ordered HfS1.75Se0.25 (Cm), 2D sheet, 1 monolayer; rVV10; ionization potential (IP) 6.29 eV
Bi2S2Te (R3m), Sb dopant on a Bi site (next to 3 S and 3 Te), 1/14 substitution; DD-r2SCANH; calculated width of the largest electronic gap close to E_F 1.172 eV; calculated E_LUMO − E_HOMO 1.172 eV
KNa2 (P63/mmc), neutral Na interstitial, 36-atom cell; HSE; electronic DOS in a window of about ±0.4 eV centered on the Fermi energy 0.509 states/eV per atom
Nb3TiC2Sn2 (P3m1), neutral C vacancy (next to 6 Nb), 32-atom cell, from the pure elements; PET-MAD-S 1.6 (machine-learned potential); E_f 2.01 eV
ScSbTe (Pnma), (010) surface plane, 8.1 Å thick film; GGA-PBEsol; surface energy per unit area 0.85 J/m²
Ti2PdS6 (P-1), 2D sheet, 2-layer stack; r2SCAN+D3(BJ); ionization potential (IP) 5.83 eV
FeB (Cmcm); r²SCAN; total magnetic moment per atom 0.87 μB per atom; vs experiment: FeB (Pnma): net moment = 0.55 μB/atom (from magnetic isotherms, on a polycrystal)
CaCoGa6 (P4/mmm), neutral Ga vacancy (9-fold site), 32-atom cell, from the pure elements; GGA-PBEsol; E_f 1.49 eV
SnGe3Si6 (R3m); HSE; calculated width of the largest electronic gap close to E_F 0.559 eV; calculated E_LUMO − E_HOMO 0.559 eV
La5NS4 (I4/mmm); PET-OMat-S (machine-learned potential) (remark: without LO-TO splitting); highest phonon wavenumber at q = 0 (without LO–TO splitting) 277 1/cm
Ti6InSb2 (P-62m); r²SCAN; electronic DOS in a window of about ±0.2 eV centered on the Fermi energy 0.532 states/eV per atom
AgCuHgSiSe4 (I-4), Cd substituting for Hg, 1 in 4; PET-OMat-S (machine-learned potential); substitutional energy -0.81 eV
Na3Ba3PBi2 (P-62m), (10-10) surface, 14.5 Å film; HISS; calculated band gap E_g 0.88 eV
Pt2PTe3 (P-3m1); r²SCAN; V/N 23.7 A^3/atom
V2Co2Au (P4/mbm), (100) surface, 13.6 Å film; rev-vdW-DF2 (remark: doubtful: it includes the strain energy of another functional's geometry); surface energy per unit area 2.67 J/m²
Mn3Fe5Co (Imm2); MEAM (force field); V/N 11.8 A^3/atom
ordered Hf1.25Zr0.75S (Cm); PET-OMat-S (machine-learned potential); polycrystalline transverse sound velocity 2.600 km s⁻¹; Debye temperature from elastic constants 319.0 K
Yb6O6Se2S (P-31m); GGA-PBEsol; V/N 15.6 A^3/atom
Zr3Au (P4/mmm); r²SCAN; lattice constant a 3.233 angstrom; cell parameter along the c axis 8.246 angstrom; ρ_calc 9.066 g/cm^3; mean nearest-neighbour (NN) spacing 3.033 angstrom; min. internuclear distance 2.986 angstrom
TaWMoN3 (P3), Ru substituting for Mo, 1 in 6; GGA-PBEsol; substitutional energy 0.57 eV
Cu2HgGeS3Se (Cm), (010) surface plane, 11.7 Å thick film; HISS; ionization potential (IP) 6.65 eV
HfGeO4 (I41/a); GAM; calculated width of the largest electronic gap close to E_F 4.437 eV; calculated E_LUMO − E_HOMO 4.437 eV
Ba2TiMoO6 (I4/mmm), N dopant on an O site, 1/18 substitution; r²SCAN; lattice constant a 5.701 angstrom; cell parameter along the c axis 8.037 angstrom; average distance from the impurity site to the 2 nearest atoms 1.978 angstrom; volume change per atom 0.724 %
ScZrRuAg (P4mm), (110) surface, 9.0 Å film; r²SCAN; electronic DOS in a window of about ±0.2 eV centered on the Fermi energy 0.657 states/eV per atom